| formula | space group | method | result | measured |
|---|---|---|---|---|
| BiTlKF6 | Pmmm | r2SCAN meta-GGA | heat of formation -2.5 eV atom⁻¹ | - |
| Ge6As2Te9 | R3m | vdW-DF-cx | magnetization M 0.0 μB per atom | - |
| Fe2Zn5Cd2S10 | Pma2 | r2SCAN+rVV10 | atomic volume 21 Å³/atom | - |
| PdRhCo6(111) | Fm-3m | r2SCAN meta-GGA | γ_surf 2.1 J m-2 | - |
| TcMo3O12 | P1 | r2SCAN+U | atomic volume 13 Å³/atom | - |
| Mn2YGe2 | I4/mmm | r2SCAN meta-GGA | mass per unit volume 6.31 g/cm^3; cohesive energy (E_coh) 4.26 eV atom⁻¹ | density = 6.63 g/cm³ (ThCr2Si2 type, powder, 293 K, from lattice constants, neutron diffraction) |
| V2Mn3Ga | P-3m1 | r2SCAN meta-GGA | atomic volume 14 Å³/atom | - |
| VO2 | P2_1/c | r2SCAN+U | atomic volume 11 Å³/atom | volume = 9.84 Å³/atom (diffraction) |